Within LAK, Ta2NiS5 (space group Cmcm) is found to have an atomic volume of 21.0 Å³ per atom.

Within r2SCAN+rVV10, wurtzite InN is found to have an atomic volume of 15.5 Å³ per atom. In the lab, it shows a volume of 15.39 Å³/atom (diffraction).

Within HSE06+D3, NaSb (space group P21/c) is found to have an atomic volume of 26.9 Å³ per atom. Measurements on it find a volume of 29.80 Å³/atom (diffraction).

Sr2CuO2Cl2 (space group I4/mmm) was studied in r2SCAN0, where its atomic volume equals 17.5 Å³ per atom. In experiments on Sr2CuO2Cl2 (I4/mmm), the volume is 17.63 Å³/atom (diffraction).

AuCu3-type YPd3 was studied in SCAN, where its atomic volume equals 17.0 Å³ per atom. Experimentally, it has a volume of 16.89 Å³/atom (diffraction).

Tl2CeP2S7 (space group P21/c) was studied in RPBE (remark: it relaxed far from the starting structure), where its atomic volume equals 32.0 Å³ per atom. As measured, it has a volume of 25.06 Å³/atom (175 K, diffraction).

SiP2O7 (space group Pa-3) was studied in AM05, where its atomic volume equals 11.4 Å³ per atom. Experimentally, SiP2O7 (P21/c) has a volume of 10.88 Å³/atom (diffraction).

Within vdW-DF2, URu2Si2 (space group I4/mmm) is found to have an atomic volume of 17.9 Å³ per atom. Experiment gives it a volume of 16.32 Å³/atom (diffraction).

monoclinic CuO (space group C2/c) was studied in revPBE, where its atomic volume equals 11.5 Å³ per atom. Measurements on it find a volume of 10.13 Å³/atom (diffraction).

BaSnS2 (space group P21/c) was studied in LAK, where its atomic volume equals 31.1 Å³ per atom. Experiment gives it a volume of 28.57 Å³/atom (diffraction).

Heusler Pd2HfAl (space group Fm-3m) was studied in DFT-HSE06, where its atomic volume equals 16.3 Å³ per atom.

Within revPBE+D3, Ni2P (space group P-62m) is found to have an atomic volume of 10.6 Å³ per atom. Experimentally, it has a volume of 11.17 Å³/atom (diffraction).

karrooite (MgTi2O5) was studied in HSEsol, where its atomic volume equals 11.1 Å³ per atom. Experiment gives it a volume of 11.37 Å³/atom (diffraction).

PtHg2 (space group P4/mmm) was studied in rVV10, where its atomic volume equals 23.7 Å³ per atom. Experimentally, it has a volume of 21.33 Å³/atom (diffraction).

Within AM05, zinc-blende CdSe is found to have an atomic volume of 28.4 Å³ per atom. Measurements on CdSe (P63mc) find a volume of 28.05 Å³/atom (diffraction).

Within DFT-HSE06, Ta4AlC3 MAX phase is found to have an atomic volume of 12.7 Å³ per atom. As measured, it has a volume of 12.64 Å³/atom (293 K, diffraction).

NdAlGe (space group I41md) was studied in HSE06+D3, where its atomic volume equals 21.1 Å³ per atom.

Within DFT-HSE06, Ag5IO6 (space group R-3c) is found to have an atomic volume of 13.9 Å³ per atom. Experiment gives it a volume of 13.63 Å³/atom (diffraction).

B33 HfPt was studied in rev-vdW-DF2, where its atomic volume equals 18.6 Å³ per atom. In experiments on HfPt (Pm-3m), the volume is 16.85 Å³/atom (diffraction).

Within r2SCAN+rVV10, wadeite-type K2Si4O9 is found to have an atomic volume of 11.9 Å³ per atom. Measurements on it find a volume of 12.00 Å³/atom (diffraction).

Within r2SCAN+U+rVV10, MoF5 (space group C2/m) is found to have an atomic volume of 13.3 Å³ per atom. As measured, MoF5 (C2/m) has a volume of 14.65 Å³/atom (diffraction).

half-Heusler MnNiSb (space group F-43m) was studied in rev-vdW-DF2, where its atomic volume equals 16.9 Å³ per atom. In experiments on it, the volume is 17.16 Å³/atom (diffraction).

Ni3P (space group I-4) was studied in rVV10, where its atomic volume equals 11.2 Å³ per atom. In experiments on it, the volume is 10.98 Å³/atom (diffraction).

montebrasite (LiAl(PO4)(OH)) was studied in BLYP, where its atomic volume equals 9.4 Å³ per atom. Experiment gives it a volume of 8.90 Å³/atom (diffraction).